MgNb2O5 (Cmcm) by PET-OMAD-S (machine-learned potential) -> volume per atom 14 Å³/atom
CaCu2GeS4 (No. 23) by GW (G0W0 from HSE06) -> calculated E_gap 2.6 eV
Sn2SiGe3 (No. 156) by optPBE-vdW -> N(E) within ~0.2 eV of E_F 0.072 states/eV per atom
Cu2Sn (P4/nmm) by HSE06 -> N(E) within ~0.2 eV of E_F 0.255 states/eV per atom
YPdGa2 (No. 166) by PBEsol -> N(E) within ~0.2 eV of E_F 0.444 states/eV per atom, mean Fermi velocity ⟨v_F⟩ 5.628 10⁵ m/s, isotropic shear modulus μ (Hill approximation) 39.11 GPa, Young's modulus (Voigt–Reuss–Hill average) 103.3 GPa, stiffness matrix element C11 190.3 GPa, stiffness matrix element C12 89.51 GPa
ilmenite-type ZnSnO3, (0001) plane strained biaxially by +3% by LDA -> calculated E_g (direct) 1.293 eV; vs measured: unstrained ZnSnO3 (R-3): optical gap = 3.7 eV (at an unstated temperature, by optical absorption)
LiHSe (No. 9), -1.6% [001] uniaxial strain by PET-OMat-S (machine-learned potential) -> energy difference ΔE with respect to the unstrained lattice 0.339 meV atom⁻¹, tension-positive uniaxial stress -0.385 GPa
Sr2InTaO6 (No. 12), constrained to the Sr2GaTaO6 lattice by DD-r2SCANH+SOC -> calculated E_g (direct) 7.291 eV; vs measured: unstrained Sr2InTaO6 (P21/c): band gap = 3.84 eV (powder, diffuse reflectance)
Au2SnSTe2 (No. 156) by HSE06 -> lowest q = 0 optical phonon frequency ν_opt (minus sign if imaginary) -113.8 cm^-1
In4AlN5 (No. 160) by optPBE-vdW -> volume per atom 15 Å³/atom
Rb4SSe (No. 123) by PBEsol+D3(BJ) -> volume per atom 37 Å³/atom
CuCd2Zn3O6 (No. 146) by r²SCAN -> D_calc 6.145 g cm⁻³, mean NN distance 1.998 Å, lattice constant a 5.753 Å, c lattice constant 16.42 Å, avg. NN distance at the Cu site (4 neighbors) 1.957 Å
AgZnF3 (No. 221) by HSE06 -> calculated E_g (direct) 4.570 eV
La4RuCu (No. 65) by r²SCAN -> N(E) within ~0.2 eV of E_F 1.153 states/eV per atom, Drude plasma energy ħω_p averaged over directions 2.763 eV, direction-averaged ρλ 18.47 10⁻¹⁶ Ω m²
ZnMoN2 (No. 186), (10-10) plane strained biaxially by +2% by r²SCAN -> N(E) within ~0.2 eV of E_F 0.026 states/eV per atom, energy difference ΔE with respect to the unstrained lattice 14.91 meV atom⁻¹, average in-plane stress (σ_xx + σ_yy)/2 (tensile > 0) 10.94 GPa
YCuSe2 (No. 12), constrained to the ScCuSe2 lattice by SCAN0 -> calculated E_g (direct) 2.542 eV
CaO (No. 63) by HSE12s (remark: doubtful: it includes the strain energy of another functional's geometry) -> E − E_rocksalt 91.99 meV atom⁻¹
Sn3SeS5 (No. 156), (0001) plane strained biaxially by +1.5% by RS-DDH+SOC -> calculated E_gap 1.6 eV
MgCeCo2P2 (No. 164) by r²SCAN -> N(E) within ~0.2 eV of E_F 0.939 states/eV per atom, isotropic shear modulus μ (Hill approximation) 79.77 GPa, Young's modulus (Voigt–Reuss–Hill average) 200.1 GPa, stiffness matrix element C11 248.2 GPa, stiffness matrix element C12 93.70 GPa, stiffness matrix element C13 73.69 GPa
Na2Mg2SbP (No. 129), (2+2) SL by PBEsol (remark: doubtful: two programs disagree under PBEsol) -> ε_s 18
V2Ru3Zn (No. 123), -2.4% [001] uniaxial strain by HSE12 -> energy difference ΔE with respect to the unstrained lattice 7.559 meV atom⁻¹, tension-positive uniaxial stress -7.710 GPa
PbGa2S2Se2 (No. 66) by SevenNet-l3i5 (machine-learned potential) -> formation energy per atom -0.6 eV/atom
NaErPoTe (No. 166) by HSE06 (remark: not the ground state) -> net magnetic moment μ 0.8 μB per atom
In2O3 (No. 160) by DD-RSH-CAM -> calculated E_gap 2.7 eV; vs measured: In2O3 (Ia-3): band gap = 2.62 eV (single crystal, indirect forbidden transition, optical absorption)
MoSiC2 (No. 160) by LDA -> volume per atom 11 Å³/atom
K2AgCuTe2 (P-6m2) by PET-MAD-S 1.6+D3(BJ) (machine-learned potential) -> formation energy per atom -0.7 eV/atom
Ta2CoNi3 (No. 166) by RPA@r2SCAN -> formation energy per atom -0.2 eV/atom
hexagonal CdTe by LDA -> lowest q = 0 optical phonon frequency ν_opt (minus sign if imaginary) 27.27 cm^-1
Sr2CuO3 (No. 71), (001) plane strained biaxially by +1.2% by SevenNet-0 (machine-learned potential) -> energy difference ΔE with respect to the unstrained lattice 2.071 meV atom⁻¹, average in-plane stress (σ_xx + σ_yy)/2 (tensile > 0) 1.819 GPa
HfMoGe (Pnma), +0.5% uniaxial strain along [010] by r2SCAN+D3(BJ) -> N(E) within ~0.4 eV of E_F 0.410 states/eV per atom, energy difference ΔE with respect to the unstrained lattice 0.177 meV atom⁻¹, tension-positive uniaxial stress 0.745 GPa
PbTiF6 (No. 225) by r2SCAN+rVV10+SOC -> hole effective mass (harmonic mean over directions) 0.678 mₑ
Y2InSi (No. 38) by PBEsol (remark: doubtful) -> mean Fermi velocity ⟨v_F⟩ 3.347 10⁵ m/s